Calculated properties

Formula, Symmetry, System, Theory, Remark, Result, experiment
BVSi2, R3m, at 8 GPa, PBEsol, -, D(E) averaged from about 0.2 eV below to about 0.2 eV above E_F 0.446 states/eV per atom; ⟨v_F⟩ 4.689 10⁵ m/s, -
trigonal AuScSeTe, "P3m1, No. 156", at p = 2 GPa, PBE, -, volumetric mass density 6.736 g/cc; mean distance to the closest neighbouring atom 2.642 Å; mean first-shell distance at the Sc site 2.515 Å, -
tetragonal MoO6Re, "P4/mmm, No. 123", -, MACE-MPA-0 (machine-learned potential), -, volume 14.0 Å3/atom, -
rhombohedral Li8O6Pt, "R-3, No. 148", at p = 2.5 GPa, PBEsol, -, CBM effective mass 3.17 mₑ, -
hexagonal CuK5Se3, "P-62m, No. 189", -0.75% biaxial strain parallel to (0001), PBEsol, -, lattice constant a 8.575 Å; length of lattice vector c 4.839 Å; volumetric mass density 2.672 g/cc; mean distance to the closest neighbouring atom 2.851 Å; shortest Se–neighbor distance in the first coordination shell 2.384 Å; longest Se bond length in the first coordination shell 2.384 Å, -
cubic ordered Ge0.125Si0.875, "P-43m, No. 215", -1.5% biaxial strain parallel to (001), GFN1-xTB (tight binding), -, ΔE vs. the undeformed cell 4.175 meV/atom; mean in-plane stress σ_∥ (positive = tensile) -2.031 GPa, -
CuAu-I ordered In0.5Ga0.5As, -, -, PBEsol, -, volume 25.4 Å3/atom, -
tetragonal Co3Mn2Ni3, "P-4m2, No. 115", "ε_[001] = -1%, uniaxial", PBEsol, -, magnetization M 1.18 Bohr magnetons per atom, -
monoclinic HfN8VZr6, "P2/m, No. 10", -, PET-OMat-S (machine-learned potential), without LO-TO splitting, highest phonon wavenumber at q = 0 (without LO–TO splitting) 570 cm-1, -
Mn2PtNi5, P4/mmm, -, PBE, -, D(E) averaged from about 0.2 eV below to about 0.2 eV above E_F 0.940 states/eV per atom; spin polarisation near the Fermi level 5.97 %; largest on-site spin moment 3.244 μB, -
GdTaO4, P2/c, +1.5% biaxial strain in the (100) plane, PBEsol, -, magnetization M 1.17 Bohr magnetons per atom, "unstrained GdTaO4 (C2/c): saturation moment per atom 1.147 μB (powder, saturating magnetisation at 2 K and 9 T)"
Ge3Si3N8, Pm, -1.5% uniaxial strain along [010], HSE06@PBE, -, calculated minimum vertical band gap 4.931 eV, -
orthorhombic N2OSi2, "Cmc2_1, No. 36", -, SevenNet-0+D3(BJ) (machine-learned potential), -, volume 11.9 Å3/atom, volume 11.81 Å³/atom (diffraction)
hexagonal ordered YIn0.5Ga0.5O3, "P-6m2, No. 187", "(0001)-plane biaxial strain: +3%, cell clamped out of plane", HSE06@PBE, -, calculated minimum vertical band gap 3.911 eV, -
rhombohedral BiGaO3, "R3c, No. 161", -, PBEsol, -, volume 12.1 Å3/atom, -
monoclinic ordered Li4Sr0.5Ca0.5B2O6, "P2/m, No. 10", -, PBE+D3(BJ), doubtful: it includes the strain energy of another functional's geometry, formation energy -2.53 eV/atom, -
hexagonal MnTe2Zr6, "P-62m, No. 189", -, HSE06, -, calculated band-gap energy 0.00 eV, -
Pb2HfTiO6, P4/mmm, -, PBE, -, lowest ω_opt(Γ) (< 0 if imaginary) -259.2 cm-1, -
tetragonal ordered Sr0.5Ba0.5ZrO3, "P4/mmm, No. 123", strained +4.5% in shear between [001] and [100], PBEsol, -, ΔE vs. the undeformed cell 7.094 meV/atom; tangential stress 3.507 GPa, -
Mg2CaCl6, C2/m, -, PET-OMAD-S+D3(BJ) (machine-learned potential), -, formation energy -2.17 eV/atom, -
orthorhombic La2ScV, "Pmm2, No. 25", -, LDA, -, D(E) averaged from about 0.2 eV below to about 0.2 eV above E_F 1.347 states/eV per atom; spin polarisation near the Fermi level -1.43 %; largest on-site spin moment 1.561 μB, -
orthorhombic ordered Ba0.5Ca0.5HfO3, "Amm2, No. 38", -, PBEsol, doubtful, hole eff. mass (directional harmonic avg.) 2.041 mₑ, -
monoclinic Hf2O8TiW, "C2/m, No. 12", -, SCAN, doubtful, D(E) averaged from about 0.4 eV below to about 0.4 eV above E_F 0.513 states/eV per atom, -
monoclinic Fe4MnNi5, "P2/m, No. 10", -, r2SCAN+rVV10, -, D(E) averaged from about 0.2 eV below to about 0.2 eV above E_F 0.561 states/eV per atom; spin polarisation near the Fermi level -49.16 %; largest on-site spin moment 3.343 μB, -